First-principles data

We ran PET-OMat-S (machine-learned potential) on PdAu3 in I4/mmm, no. 139 (uniaxial strain ε = -1.5% along [001]) and found that its volume is 17 Å³ per atom.
When unstrained AgHgAsS3 (Cc) is measured, the volume is 21.86 Å³/atom (diffraction). We ran r2SCAN meta-GGA on AgHgAsS3 in Cc (-4.5% biaxial strain in the (001) plane) and found that its volume is 22 Å³ per atom.
We ran r2SCAN meta-GGA on MgCdZn4O6 in Cm, no. 8 and found that its formation energy is -1.7 eV per atom.
When Ni4PbP10 in R3m, no. 160 is calculated with DFT (PBE), the largest spin moment on one atom is 0.000 μB.